Computed values

compound & symmetry & system & theory & remark & result & experiment \\
\hline
SrPbSeO$_6$ & #149 & - & DFT-PBEsol & - & average electron effective mass 0.40 m0 & - \\
YGe$_3$ & #63 & +1.6% biaxial strain in the (010) plane & DFT-PBEsol & - & min. optical phonon freq. at Γ (imag. as negative) 53.25 cm^-1 & - \\
L12 CrPt3 & Pm-3m & +1.5% biaxial strain in the (001) plane, other dimensions held & DFT-HSE06 & without LO-TO splitting & ω$_{max}$(Γ) 190 cm^-1 & - \\
Ba3Mg3Sb2AsH3 & R3 & - & vdW-DF-C09 & - & Θ$_D$ (elastic) 274.2 K & - \\
Ba$_3$Sc$_2$Cu$_2$O$_5$S$_2$ & #139 & -0.75% uniaxial strain along [001] & DFT-r2SCAN & - & a-axis lattice constant 4.144 Å; cell length c 27.05 Å; calculated density 5.527 g/cm^3; mean nearest-neighbor separation 2.309 Å; minimum distance from Sc to its nearest neighbors 1.979 Å; longest center-to-vertex distance in the Sc coordination polyhedron 2.090 Å & unstrained Ba3Sc2Cu2O5S2 (I4/mmm): a = 4.145, c = 27.124 Å (synchrotron powder XRD) \\
beryllium telluride & #164 & - & MACE-MPA-0+D3(BJ) (machine-learned potential) & - & volume per atom 23.5 Å³/atom & - \\
ordered Mg$_{0.4}$Cd$_{0.2}$Zn$_{0.4}$O & #44 & - & DFT-PBEsol & doubtful & low-frequency dielectric constant 8.8 & - \\
copper(II) oxide & #131 & +1.2% uniaxial strain along [001] & DFT-PBEsol & - & phonon-limited basal-plane resistivity at room temperature 43.29 μΩ·cm; phonon-limited resistivity along the c axis at room temperature 21.66 μΩ·cm; electron-phonon interaction constant lambda 0.411; mean free path of electrons at room temperature 3.825 nm & - \\
ordered In$_{0.2}$Al$_{0.8}$As$_{0.4}$Sb$_{0.6}$ & #8 & +1% uniaxial strain along [010] & DFT-r2SCAN & - & volume per atom 27.7 Å³/atom & - \\
SbInO3 & R3c & - & DFT (LDA) & doubtful: it includes the strain energy of another functional's geometry & E$_{form}$ -1.71 eV/atom & - \\
Y$_3$Ru$_2$Au & #123 & +3% uniaxial strain along [100] & DFT (LDA) & - & volume per atom 19.7 Å³/atom & - \\
Mg2CdZnSe4 & P-4m2 & +2% biaxial strain in the (110) plane, other dimensions held & r2SCANh & - & calculated VBM–CBM gap 2.58 eV & - \\
La$_3$Tl$_3$S$_3$Te$_2$Se & #8 & - & DFT-HSE06 & - & ω$_{max}$(Γ) of the simulation cell 224.2 cm^-1; mixing energy relative to LaTlSSe and LaTlSTe in the R3m structure 1.760 meV atom⁻¹ & - \\
Ga3NSbAs & Cc & - & DFT-HSE06 & - & calculated VBM–CBM gap 0.00 eV & - \\
Bi$_3$AsSe$_6$ & #160 & - & r2SCAN+D3(BJ) & - & min. optical phonon freq. at Γ (imag. as negative) -28.61 cm^-1 & - \\
Ga$_2$Al$_2$BSb$_5$ & #160 & - & DFT-PBEsol & - & C$_{33}$ 122.6 GPa; C$_{44}$ 29.00 GPa; Poisson's ratio (Voigt–Reuss–Hill average) 0.265; theoretical Vickers hardness (H$_v$, empirical model) 4.858 GPa; aggregate compressional wave velocity V$_P$ 4.457 km/s; polycrystalline transverse sound velocity 2.520 km/s & - \\
KBiSe$_2$ & #160 & at 6 GPa & r2SCAN+D3(BJ)-ATM & - & calculated smallest direct gap 1.789 eV & KBiSe2 (alloy, Fm-3m) at ambient pressure: band gap = 0.84 eV (diffuse reflectance) \\
ordered Cs$_{0.5}$K$_{1.5}$AuBi & #6 & - & DFT (LDA) & - & mixing energy relative to Cs$_2$AuBi and K$_2$AuBi in the Cmcm structure 11.40 meV atom⁻¹ & - \\
ordered Ca$_3$Al$_{0.5}$Ga$_{1.5}$As$_4$ & #1 & - & DFT (LDA) & - & E$_{form}$ -0.93 eV/atom & - \\
ordered Ti$_2$CS$_{0.5}$Se$_{0.5}$ & #187 & - & DFT (LDA) & - & DOS within ~0.2 eV of E$_F$ 0.263 states/eV per atom & - \\
L12 TiIr$_3$ & - & - & DFT-HSE06 & - & volume per atom 14.1 Å³/atom & volume = 14.36 Å³/atom (diffraction) \\
BiNbO4 & Cmc21 & +2% biaxial strain in the (001) plane & DFT-PBEsol & - & min. optical phonon freq. at Γ (imag. as negative) -211.1 cm^-1; mean high-frequency relative permittivity 6.650; zero-frequency electronic refractive index (directional average) 2.579 & - \\
L12 TaRh$_3$ & #221 & - & PET-OMAD-S (machine-learned potential) & - & volume per atom 14.2 Å³/atom & volume = 14.38 Å³/atom (diffraction) \\
Mg$_2$Hf$_2$GeO$_8$ & #5 & - & DFT-PBEsol & doubtful & average electron effective mass 0.55 m0 & - \\